DFT-PBEsol gives Hf2N (P42/mnm) (biaxially strained by -2.4% in the (110) plane) a cell parameter a of 5.265 Å, a c of 3.144 Å, a density of 14.15 g/cm³, an average nearest-neighbor distance of 2.179 Å, a shortest N–X distance (X in the first shell) of 2.158 Å and a maximum first-shell N–neighbour separation r_max of 2.232 Å.
DFT-PBE predicts that AlIn2P3 (P3m1) (biaxially strained by +2% in the (11-20) plane) has a cell parameter a of 4.153 Å, a c of 10.27 Å, a density of 3.846 g/cm³, an average nearest-neighbor distance of 2.492 Å, a shortest In–X distance (X in the first shell) of 2.557 Å and a maximum first-shell In–neighbour separation r_max of 2.625 Å.
DFT-PBE gives cubic perovskite HfSrO3 (pressure: 3 GPa) a cell parameter a of 4.114 Å, a density of 7.490 g/cm³, an average nearest-neighbor distance of 2.228 Å, a shortest Hf–X distance (X in the first shell) of 2.057 Å, a maximum first-shell Hf–neighbour separation r_max of 2.057 Å and a change in cell volume of -1.754 %. When HfSrO3 (E2_1 (perovskite type), Pm-3m) at ambient pressure is measured, a = 4.08 Å. When HfSrO3 (orthorhombic perovskite, Pnma) at ambient pressure is measured, the density is 7.6 g/cm³.
PBE+D3(BJ) gives 1T-TiSe2 (pressure: 1.5 GPa) a cell parameter a of 3.454 Å, a c of 5.766 Å, a density of 5.736 g/cm³, an average nearest-neighbor distance of 2.531 Å, a shortest Ti–X distance (X in the first shell) of 2.531 Å and a maximum first-shell Ti–neighbour separation r_max of 2.531 Å. In experiments on TiSe2 (1T, P-3m1) at ambient pressure, a = 3.536, c = 6.021 Å (powder X-ray diffraction). In experiments on TiSe2 (hexagonal, P-3m1) at ambient pressure, the density is 5.26 g/cm³.
DFT-PBE predicts that Ni3PtSi4 (Pm) has a cell parameter a of 5.286 Å, a b-axis length of 3.425 Å, a c of 5.762 Å, a density of 7.697 g/cm³, an average nearest-neighbor distance of 2.322 Å and a conventional unit-cell parameter β of 90.21 °.
DFT (r2SCAN) predicts that Ti2ZrPb3O9 (Cmmm) (pressure: 1.5 GPa) has a cell parameter a of 5.663 Å, a b-axis length of 16.97 Å, a c of 4.026 Å, a density of 8.176 g/cm³, an average nearest-neighbor distance of 2.092 Å and a shortest Pb–X distance (X in the first shell) of 2.528 Å.
DFT (r2SCAN) gives Pb2Li7 (Cmmm) a cell parameter a of 10.03 Å, a b-axis length of 13.95 Å, a c of 4.759 Å, a density of 4.619 g/cm³, an average nearest-neighbor distance of 2.780 Å and a shortest Li–X distance (X in the first shell) of 2.719 Å. When Pb2Li7 (hexagonal, P321) is measured, the density is 4.53 g/cm³ (helium displacement densitometer).
PBE+U gives melilite-type V2CoK2O7 a cell parameter a of 8.578 Å and a c of 5.718 Å. When it is measured, a = 8.457, c = 5.573 Å (powder X-ray diffraction).
DFT-PBE gives GaCuS2 (P3m1) a cell parameter a of 3.817 Å, a c of 6.255 Å, a density of 4.154 g/cm³, an average nearest-neighbor distance of 2.287 Å, a shortest Cu–X distance (X in the first shell) of 2.288 Å and a maximum first-shell Cu–neighbour separation r_max of 2.361 Å. In experiments on GaCuS2 (gallite, I-42d), the density is 4.4 g/cm³.
DFT-PBE predicts that MnRhCd2 (Fm-3m) (at 6 GPa) has a cell parameter a of 6.394 Å, a density of 9.724 g/cm³, an average nearest-neighbor distance of 2.769 Å, a shortest Cd–X distance (X in the first shell) of 2.769 Å, a maximum first-shell Cd–neighbour separation r_max of 2.769 Å and a change in cell volume of -4.918 %.
DFT-PBE gives Ho9Cr4Pd (P63/mmc) a cell parameter a of 9.195 Å and a c of 9.250 Å.
DFT (r2SCAN) predicts that layered perovskite VSr2O4 (biaxially strained by +1.5% in the (110) plane) has a cell parameter a of 3.811 Å, a c of 12.92 Å, a density of 5.136 g/cm³, an average nearest-neighbor distance of 2.122 Å, a shortest V–X distance (X in the first shell) of 1.905 Å and a maximum first-shell V–neighbour separation r_max of 2.022 Å. Experimentally, unstrained VSr2O4 (I4/mmm) has a = 3.827, c = 12.548 Å (powder, 20 K, high-resolution synchrotron XRD).
DFT-PBE predicts that WTiO5 (I4mm) (pressure: 9 GPa) has a cell parameter a of 5.127 Å, a c of 8.793 Å, a density of 4.478 g/cm³ and an average nearest-neighbor distance of 1.825 Å.
DFT-PBE predicts that Zn5MgO6 (R3) (pressure: 6 GPa) has a cell parameter a of 5.608 Å, a c of 15.59 Å, a density of 5.245 g/cm³, an average nearest-neighbor distance of 1.965 Å, a shortest Zn–X distance (X in the first shell) of 1.970 Å and a maximum first-shell Zn–neighbour separation r_max of 1.990 Å.
DFT-PBEsol predicts that wurtzite ZnTe (P63mc) (+3% biaxial strain in the (0001) plane) has a cell parameter a of 4.409 Å, a c of 6.935 Å, a density of 5.489 g/cm³, an average nearest-neighbor distance of 2.642 Å, a shortest Te–X distance (X in the first shell) of 2.642 Å and a maximum first-shell Te–neighbour separation r_max of 2.676 Å. Experimentally, unstrained ZnTe (F-43m) has a density of 5.7 g/cm³ (300 K). Experimentally, unstrained ZnTe (wurtzite, P63mc) has a = 4.31, c = 7.09 Å (298 K).
PBE+D3(BJ) gives Sn2S2SeTe (P3m1) (biaxially strained by +2% in the (0001) plane) a cell parameter a of 3.866 Å, a c of 11.92 Å, a density of 5.467 g/cm³, an average nearest-neighbor distance of 2.723 Å, a shortest S–X distance (X in the first shell) of 2.641 Å and a maximum first-shell S–neighbour separation r_max of 2.651 Å.